Task: estimate the GGA-PBEsol result for monoclinic RhAl2Cu3O6 (C2/m).
Answer: mean separation ⟨d⟩ between rhodium and its 6 closest neighbors 2.036 angstrom and mean separation ⟨d⟩ between aluminum and its 6 closest neighbors 1.911 angstrom

Q: What does GW (G₀W₀@PBE) give for CdZnSe2 (P-4m2)?
A: The calculated band gap Eg is 1.57 eV.
Experimentally, CdZnSe2 (alloy, F-43m) has a band gap of 2.1 eV (experimental value quoted from Adachi's 2009 compilation).

Task: estimate the GGA-PBE result for rutile RuO2.
Answer: density of electronic states g(E) within roughly 0.2 eV on either side of the Fermi level 0.555 states/eV per atom

Q: What does PET-OMat-S (machine-learned potential) give for Pb2CdTe3 (P-3m1) (remark: without LO-TO splitting)?
A: The highest phonon wavenumber at q = 0 (without LO–TO splitting) is 111 cm⁻¹.

Q: What does MS2 give for cubic MoNb (Pm-3m) (remark: doubtful)?
A: The mean Fermi velocity ⟨vF⟩ is 8.498 10⁵ m/s.

Task: estimate the r²SCAN result for cubic InTe (Fm-3m) (under 8 GPa pressure).
Answer: average volume per atom 26.6 Å³ per atom
When InTe (Fm-3m) at ambient pressure is measured, the volume is 29.22 Å³/atom (diffraction).

Q: What does GGA-PBEsol give for K2PdC2 (P-3m1) (+0.5% uniaxial strain along [0001])?
A: The CBM effective mass is 0.37 m0.

Q: What does GGA-PBEsol give for rhombohedral InAg2 (R-3m)?
A: The ab-plane electron-phonon resistivity at 300 K is 6.066 micro-ohm cm, the c-axis electron-phonon resistivity at 300 K is 6.686 micro-ohm cm, the λep is 0.384 and the electronic mean free path at T = 300 K is 14.67 nm.

Task: estimate the HSE result for trigonal SbCuS2 (P3m1).
Answer: calculated minimum vertical band gap 0.932 eV
Experiment gives SbCuS2 (phase not stated) a smallest direct gap of 1.69 eV (4 K, optical absorption).

Q: What does mBJ give for rutile ZnF2 (+3% biaxial strain in (001), no Poisson relaxation)?
A: The calculated band gap Eg is 6.71 eV.
In experiments on unstrained ZnF2 (P42/mnm), the band gap is 7.0 eV.

Q: What does GGA-PBEsol give for NaCl-type RbH?
A: The highest zone-center phonon frequency of the computed cell is 579.1 cm⁻¹, the polycrystalline Poisson's ratio ν (Hill average) is 0.206, the longitudinal sound velocity vl (polycrystalline) is 2.990 km/s, the transverse wave speed cT in a polycrystalline solid is 1.819 km/s and the Debye temperature derived from elastic moduli is 201.9 K.

Q: What does PBE+D3(BJ) give for bct Sn (I4/mmm)?
A: The average volume per atom is 27.3 Å³ per atom.
Experimentally, it has a volume of 29.51 Å³/atom (diffraction).